First-principles data

* PtPdGe2 (space group Pmc21), (010) surface, 12.5 Å film: WC density of states within about 0.2 eV of the Fermi level 0.495 states/eV per atom
* ThCoSi₃ (space group #107), (100)-oriented surface, 10.3 Å thick film: r2SCAN meta-GGA density of states within about 0.2 eV of the Fermi level 0.382 states/eV per atom
* ZnTe, (110)-oriented surface, 10.7 Å thick film: GGA-PBEsol mean distance to the nearest neighbour 2.591 Å, distance between the film's outermost nuclei 8.952 Å, shortest distance between two atoms 2.569 Å
* ordered Ga₀.₂₅Al₀.₇₅As₀.₇₅Sb₀.₂₅ (space group #8): PBE0@PBE computed band gap 2.2 eV
* schafarzikite-type ZnSb₂O₄, neutral lithium interstitial, 28 atoms/cell: r2SCAN+D4 (remark: doubtful) net spin moment of the cell 0.492 μB, largest spin moment on one atom 0.018 μB
* MgZn₂O₃ (space group #8), aluminum-on-zinc substitution (site 1 of 4), 1/12 substitution: PET-OMat-S (machine-learned potential) substitution energy -2.6 eV
* BaSrCuO₃ (space group #44), (010)-oriented surface, 4.0 Å thick film: GGA-PBE computed band gap 0.0 eV
* CoNiCu (space group #44), (010)-oriented surface, 5.3 Å thick film: GGA-PBE density of states within about 0.2 eV of the Fermi level 1.247 states/eV per atom, spin polarisation near the Fermi level -74.12 %, largest spin moment on one atom 1.841 μB
* Ta2Nb4C3 (space group P-3m1): SevenNet-l3i5 (machine-learned potential) formation energy -0.6 eV/atom
* pyrite-type AuSb₂, neutral gold vacancy defect, 24-site supercell, μ_Au at the Au-rich limit: GGA-PBEsol (remark: doubtful: it includes the strain energy of another functional's geometry) formation energy 1.4 eV
* Sb₂Se₂Te (space group #160), isolated sheet, 1-layer: vdW-DF-cx (remark: doubtful) ionization energy 5.6 eV
* 3C-SiC (space group #216), (110)-oriented surface, 6.2 Å slab, dangling bonds saturated with H: DFT-LDA ionization energy 5.3 eV
* wurtzite-derived Zn₃MoN₄: r2SCAN meta-GGA volume 12 Å³/atom; vs experimental value: volume 12.33 Å³/atom (295 K, diffraction)
* ordered Si₀.₅Ge₀.₂₅Sn₀.₂₅ (space group #156), (112̄0)-oriented surface, 4.0 Å slab, dangling bonds saturated with H: GGA-PBE electron affinity 2.9 eV
* InAl₂Sb₂As (space group #156), neutral antimony vacancy defect (next to 3 Al and 1 In), 24 atoms/cell: PBE0 (remark: doubtful) net spin moment of the cell 0.500 μB, largest spin moment on one atom 0.035 μB
* ordered TiSi₀.₅Ge₀.₅ (space group #12): PET-MAD-S 1.6 (machine-learned potential) volume 15 Å³/atom